Calculated properties

GGA-PBE run on cassiterite (tin dioxide), started as Imma finished: ρ = 6.633 g cm⁻³, mean nearest-neighbor separation = 2.089 angstrom, lattice parameter a = 4.827 angstrom, c-axis lattice parameter = 3.238 angstrom, shortest Sn nearest-neighbor distance = 2.089 angstrom [lab value: density = 6.95 g/cm³ (298 K), a = 4.737, c = 3.201 Å (diffraction)]
rev-vdW-DF2 run on rock-salt cadmium telluride finished: ρ = 7.107 g cm⁻³, mean nearest-neighbor separation = 3.038 angstrom, lattice parameter a = 6.076 angstrom, mean distance d_avg of the 3 nearest atoms from the Cd site = 3.038 angstrom [lab value: CdTe (F-43m): density = 5.85 g/cm³ (300 K)]
GGA-PBE run on Ni-In-Sn compound Ni2InSn [Fm-3m], +2% biaxial strain in the (001) plane finished: ρ = 9.052 g cm⁻³, mean nearest-neighbor separation = 2.756 angstrom, shortest In–X distance (X in the first shell) = 2.756 angstrom, longest center-to-vertex distance in the In coordination polyhedron = 2.756 angstrom, lattice strain perpendicular to the (001) planes = -2.497 %
GGA-PBEsol run on Sc3Al5N8 [Cm] finished: ρ = 3.385 g cm⁻³, mean nearest-neighbor separation = 1.923 angstrom, lattice parameter a = 20.73 angstrom, cell length b = 3.260 angstrom, c-axis lattice parameter = 5.765 angstrom, interaxial angle β in the conventional cell = 106.0 °
GGA-PBEsol run on PbSO4 [Pmn21] finished: ρ = 5.629 g cm⁻³, mean nearest-neighbor separation = 1.650 angstrom, lattice parameter a = 7.331 angstrom, cell length b = 4.916 angstrom, c-axis lattice parameter = 4.964 angstrom, mean distance d_avg of the 6 nearest atoms from the Pb site = 2.621 angstrom [lab value: PbSO4 (orthorhombic, Pnma): density = 6.29 g/cm³ (298 K)]
r²SCAN run on ordered In0.75Sc0.25N [P3m1] finished: ρ = 6.055 g cm⁻³, mean nearest-neighbor separation = 2.137 angstrom, lattice parameter a = 3.544 angstrom, c-axis lattice parameter = 11.23 angstrom, mean distance d_avg of the 4 nearest atoms from the Sc site = 2.112 angstrom
GGA-PBEsol run on sodium zinc chloride (Na3ZnCl5) [I4/mcm] finished: ρ = 2.558 g cm⁻³, mean nearest-neighbor separation = 2.532 angstrom, lattice parameter a = 7.631 angstrom, c-axis lattice parameter = 13.90 angstrom, mean distance between the Na site and its first-shell neighbors = 3.109 angstrom
rev-vdW-DF2 run on WVSe3Te [P3m1] finished: ρ = 7.740 g cm⁻³, mean nearest-neighbor separation = 2.557 angstrom, lattice parameter a = 3.376 angstrom, c-axis lattice parameter = 13.03 angstrom, mean distance d_avg of the 6 nearest atoms from the V site = 2.508 angstrom
GGA-PBE run on cubic silver(I) oxide [Pn-3m], -1.6% biaxial strain in the (001) plane finished: ρ = 6.906 g cm⁻³, mean nearest-neighbor separation = 2.085 angstrom, shortest Ag–X distance (X in the first shell) = 2.085 angstrom, longest center-to-vertex distance in the Ag coordination polyhedron = 2.085 angstrom, lattice strain perpendicular to the (001) planes = 3.006 % [lab value: unstrained Ag2O (cubic, Pn-3m): density = 7.22 g/cm³ (298 K)]
GGA-PBE run on Cd8Se2Te3S3 [Pm] finished: ρ = 5.208 g cm⁻³, mean nearest-neighbor separation = 2.659 angstrom, lattice parameter a = 7.653 angstrom, cell length b = 4.433 angstrom, c-axis lattice parameter = 14.67 angstrom, interaxial angle β in the conventional cell = 100.2 °
GGA-PBE run on La-Pb compound La5Pb3 [P63/mcm] finished: ρ = 7.692 g cm⁻³, mean nearest-neighbor separation = 3.340 angstrom, lattice parameter a = 9.624 angstrom, c-axis lattice parameter = 7.084 angstrom, mean distance d_avg of the 11 nearest atoms from the Pb site = 3.616 angstrom
PBE+D3(BJ) run on BiSe [F-43m] finished: ρ = 6.341 g cm⁻³, mean nearest-neighbor separation = 2.904 angstrom, lattice parameter a = 6.706 angstrom, shortest Bi nearest-neighbor distance = 2.904 angstrom [lab value: BiSe (hexagonal, P-3m1): density = 8.4 g/cm³]